BaPbTi₂O₆ [P4mm], V_Ti×, 30-atom cell, from the pure elements; PET-MAD-S 1.6 (machine-learned potential); formation energy 13.38 eV
YScAlN₃ [P3m1]; HSE; computed widest gap near the Fermi level 1.274 eV; computed gap between filled and empty levels 1.274 eV
Hg₂Zn₄Se₅Te [P3m1], Tl_Hg (next to 4 Se), 16.7% Tl; r²SCAN; net spin moment of the cell 0.987 μB; largest spin moment on one atom 0.179 μB
CeFeCoGe₂ [I4̄m2]; GGA-PBEsol; lattice constant a 3.993 Å; lattice constant c 9.868 Å; density 8.448 g/cm³; mean distance to the nearest neighbour 2.472 Å; shortest distance between two atoms 2.313 Å
MoRuGe₂ [P2₁]; PET-OMat-S (machine-learned potential); bulk modulus 174 GPa
ordered AlP₀.₂As₀.₈(112̄0) surface [R3m], 6.0 Å film; GGA-PBE; electron affinity 5.04 eV
TaNb4N5 [I4/m], (001) surface, 8.7 Å film; GGA-PBEsol; work function 3.10 eV
NiAs-type nickel bismuthide(112̄0) surface [P6₃/mmc], 6.2 Å film; SevenNet-l3i5 (machine-learned potential); surface energy 0.73 J/m²
RuFe₂(100) surface [Fmmm], 7.2 Å film; GGA-PBEsol (remark: doubtful: it includes the strain energy of another functional's geometry); surface energy 3.08 J/m²
titanium monosilicide(010) surface [Cmmm], 4.1 Å film; LDA (VWN) (remark: doubtful: it includes the strain energy of another functional's geometry); surface energy 1.38 J/m²
In₂GaSb₂As [Cm], Al_Ga, 1 in 6; r²SCAN; substitution energy -0.18 eV
CdHg4Se4Te [Imm2]; PET-MAD-S 1.6+D3(BJ) (machine-learned potential); shear modulus (Hill average) 12.56 GPa; Young's modulus (Hill average) 34.59 GPa
BiSb₃Se₂Te₄ [Pm], atomically thin sheet, 2 layers; PBE+D3(BJ); ionization energy 4.79 eV
Ni2AlSb [Pmn21]; PET-OMat-S (machine-learned potential); volume 14.8 Å³ per atom
beta-gallium monoselenide, Si_Ga, under -0.8% of biaxial strain in the (0001) plane, 1 in 16; PBE+D3 (remark: doubtful: it includes the strain energy of another functional's geometry); substitution energy 1.62 eV
Mo [Im-3m], (111) surface, 8.1 Å film; GGA-PBEsol; work function 4.11 eV; vs experimental value: work function = 4.4 eV (single crystal, (111) face, thermionic emission)
t-zirconium(IV) oxide; GGA-PBEsol (remark: doubtful: it includes the strain energy of another functional's geometry); formation energy -3.52 eV per atom; vs experimental value: ZrO2 (baddeleyite, P21/c): formation enthalpy = -1097.5 kJ/mol (298.15 K)
BiSbBr₆ [R3], Si_Bi, 1 in 4; PBE+D3(BJ) (remark: doubtful); net spin moment of the cell 0.997 μB
KNaAg4S3 [Cm]; rSCAN (remark: doubtful: it includes the strain energy of another functional's geometry); formation energy -0.55 eV per atom
Th₂AsPTe₂ [P4̄m2]; r²SCAN; density of states within about 0.4 eV of the Fermi level 0.239 states/eV per atom; shear modulus (Hill average) 37.65 GPa; Young's modulus (Hill average) 97.33 GPa; energy of mixing from ThAsTe and ThPTe in the P4/nmm structure 4.945 meV/atom; Poisson's ratio (Hill average) 0.292; longitudinal speed of sound in a polycrystal 3.906 km/s
chromium(III) tantalate(110) surface [I4₁md], 7.0 Å film; GGA-PBE; ionization energy 6.40 eV
Mg₃Ag [Immm]; MACE-MPA-0 (machine-learned potential); bulk modulus 44 GPa
ordered GaTe₀.₅Se₀.₅ [P6₃mc], Zn_Ga (next to 1 Ga and 3 Te), 1 in 16; PBE+D3(BJ) (remark: doubtful: the moment doesn't fit the electron count, so bands are partly filled on this k-mesh); computed widest gap near the Fermi level 0.237 eV; computed gap between filled and empty levels 0.000 eV; vs experimental value: GaTe0.5Se0.5 (alloy, monoclinic, C2/m): band gap = 1.8 eV (nanostructure, photoluminescence)
Zr₃CN₂ [P6₃22]; LDA (remark: doubtful: it includes the strain energy of another functional's geometry); energy of mixing from ZrN and ZrC in the P63/mmc structure 11.65 meV/atom